Computed values

wurtzite GaN with Sc on 25% of the cation sites, with the dopants filling whole columns along c, stress-free, Ga36Sc12N48 cell by PBEsol → unit-cell dimension a 3.269 Å, lattice constant c 5.196 Å
ZrO2 (P42/nmc), tetragonal structure by r2SCAN → length of lattice vector a 3.601 Å, lattice parameter c 5.228 Å; vs experiment: a = 5.09, c = 5.18 Å (tetragonal)
Hf-substituted anatase TiO2 (1 Hf on Ti sites per 8 formula units), (101) film at +2% biaxial strain, space group P1, the ideal anatase cell's axes by PBEsol (remark: not checked against measurements) → length of lattice vector a 3.746 Å, b-axis lattice constant 3.871 Å, lattice parameter c 9.846 Å, V/Z 35.68 Å³, maximum deviation from 90° of the angles between lattice vectors 1.5 deg
La,Ta-codoped polar orthorhombic ZrO2 (Pca2₁) with 6.25% La and 6.25% Ta on the cation sites, (001) film at +2% biaxial strain, one quasi-random Zr28La2Ta2O64 cell by PBEsol (remark: not checked against measurements) → unit-cell dimension a 5.382 Å, b lattice parameter 5.188 Å, lattice constant c 5.042 Å
h-BN-like AlN with 16.7% In substitution on the cation sublattice, layers constrained to be planar, stress-free, one quasi-random Al40In8N48 cell by r2SCAN (remark: not checked against measurements) → unit-cell dimension a 3.359 Å, lattice constant c 4.338 Å
polar orthorhombic HfO2 (space group 29) with cation-site Sr at 3.12% and compensating O vacancies on 1.56% of the O sublattice, (111) film at +2% biaxial strain, one quasi-random Hf31SrO63 cell by LDA (remark: not checked against measurements) → unit-cell dimension a 5.235 Å, b lattice parameter 5.024 Å, lattice constant c 5.052 Å
Ni3Sn (Pmmn, #59), with the a axis shorter than b by RPBE → length of lattice vector a 4.3139 Å, b lattice parameter 5.3911 Å, lattice parameter c 4.5991 Å
polar orthorhombic ZrO2 (space group 29) with cation-site Nd at 6.25% and compensating O vacancies on 1.56% of the O sublattice, (111) film at 0% biaxial strain, one quasi-random Zr30Nd2O63 cell by PBEsol (remark: not checked against measurements) → unit-cell dimension a 5.274 Å, b lattice parameter 5.076 Å, lattice constant c 5.115 Å
layered hexagonal (held flat) Al0.67Sc0.33N with Si on 18.8% of the cation sites and compensating vacancies on 6.25% of the cation sites, stress-free, one quasi-random Al20Sc16Si9N48 cell by r2SCAN+rVV10 (remark: not checked against measurements) → unit-cell dimension a 3.385 Å, lattice constant c 4.318 Å
Zn+W co-substituted rocksalt AlN (cation-site fractions: 6.25% Zn, 2.08% W), stress-free, one quasi-random Al44Zn3WN48 cell by r2SCAN+rVV10 (remark: not checked against measurements) → unit-cell dimension a 4.063 Å
Zr-substituted anatase TiO2 (1 Zr on Ti sites per 8 formula units), (101) film at +2% biaxial strain, space group P1, the ideal anatase cell's axes by r2SCAN+rVV10 (remark: not checked against measurements) → length of lattice vector a 3.754 Å, b-axis lattice constant 3.877 Å, lattice parameter c 9.840 Å, V/Z 35.79 Å³, maximum deviation from 90° of the angles between lattice vectors 1.6 deg
wurtzite Ga0.75Sc0.25N alloyed with La at 16.7% of the cation sites, stress-free, one quasi-random Ga28Sc12La8N48 cell by r2SCAN+rVV10 (remark: not checked against measurements) → unit-cell dimension a 3.411 Å, lattice constant c 5.321 Å
h-BN-like GaN with 33.3% In substitution on the cation sublattice, layers constrained to be planar, clamped to the wurtzite phase's (0001) plane at -1% biaxial strain, one quasi-random Ga32In16N48 cell by PBEsol (remark: not checked against measurements) → unit-cell dimension a 3.266 Å, lattice constant c 5.484 Å
wurtzite AlN with B on 8.33% of the cation sites and Y on 8.33% of the cation sites, stress-free, one quasi-random Al40B4Y4N48 cell by PBEsol (remark: not checked against measurements) → unit-cell dimension a 3.143 Å, lattice constant c 4.953 Å
perovskite SrZrO3 with 2 Sr replaced by Ca in a supercell of 8 formula units, one quasi-random cell, stress-free, space group P21/m, pseudocubic axes a ≤ b ≤ c by LDA (remark: not checked against measurements) → length of lattice vector a 4.023 Å, b-axis lattice constant 4.028 Å, lattice parameter c 4.044 Å, V/Z 65.52 Å³, ⟨B–X–B⟩ angle (B = octahedral cation, X = bridging anion) 151.3 deg, maximum deviation from 90° of the angles between lattice vectors 1.0 deg
h-BN-like AlN with 16.7% Sc substitution on the cation sublattice, layers constrained to be planar, clamped to the wurtzite phase's (0001) plane at -1% biaxial strain, one quasi-random Al40Sc8N48 cell by LDA (remark: not checked against measurements) → unit-cell dimension a 3.131 Å, lattice constant c 4.428 Å
fcc Cu0.917Pt0.083 with random site occupancy by r2SCAN → a-axis length 3.616 Å, average bond length between copper atoms 2.550 Å, mean d(Cu-Pt) 2.591 Å, average bond length between platinum atoms 2.692 Å
h-BN-like GaN with 66.7% Sc substitution on the cation sublattice, layers constrained to be planar, stress-free, one quasi-random Sc32Ga16N48 cell by LDA → unit-cell dimension a 3.549 Å, lattice constant c 4.432 Å
polar orthorhombic (Pca21) HfO2 with Si on 6.25% of the cation sites and uncompensated vacancies on 3.12% of the O sites, stress-free, one quasi-random Hf30Si2O62 cell by PBEsol (remark: not checked against measurements) → unit-cell dimension a 5.230 Å, b lattice parameter 4.982 Å, lattice constant c 4.982 Å
polar orthorhombic (Pca21) Hf0.5Zr0.5O2 with Al on 6.25% of the cation sites and compensating vacancies on 1.56% of the O sites, (001) film at 0% biaxial strain, one quasi-random Hf15Zr15Al2O63 cell by r2SCAN (remark: not checked against measurements) → unit-cell dimension a 5.261 Å, b lattice parameter 5.030 Å, lattice constant c 5.065 Å
CaSn (Cmcm, #63), axes c < a < b by RPBE → length of lattice vector a 4.884 Å, b lattice parameter 11.772 Å, lattice parameter c 4.442 Å; vs experiment: a = 4.81, b = 11.54, c = 4.35 Å (base-centered orthorhombic Cmcm, single crystal, single-crystal X-ray diffraction, on the paper's own axes)
Ta3B2 (P4/mbm) by RPBE → length of lattice vector a 6.2351 Å, lattice parameter c 3.3179 Å; vs experiment: a = 6.176, c = 3.284 Å (U3Si2 type)
polar orthorhombic Hf0.5Zr0.5O2 (space group 29) with cation-site La at 6.25% and compensating O vacancies on 1.56% of the O sublattice, (111) film at -3% biaxial strain, one quasi-random Hf15Zr15La2O63 cell by r2SCAN+rVV10 (remark: not checked against measurements) → unit-cell dimension a 5.213 Å, b lattice parameter 5.027 Å, lattice constant c 5.085 Å
wurtzite ZnO alloyed with Ca at 8.33% of the cation sites, (0001) film at -1% biaxial strain, one quasi-random Zn44Ca4O48 cell by PBEsol (remark: not checked against measurements) → unit-cell dimension a 3.240 Å, lattice constant c 5.289 Å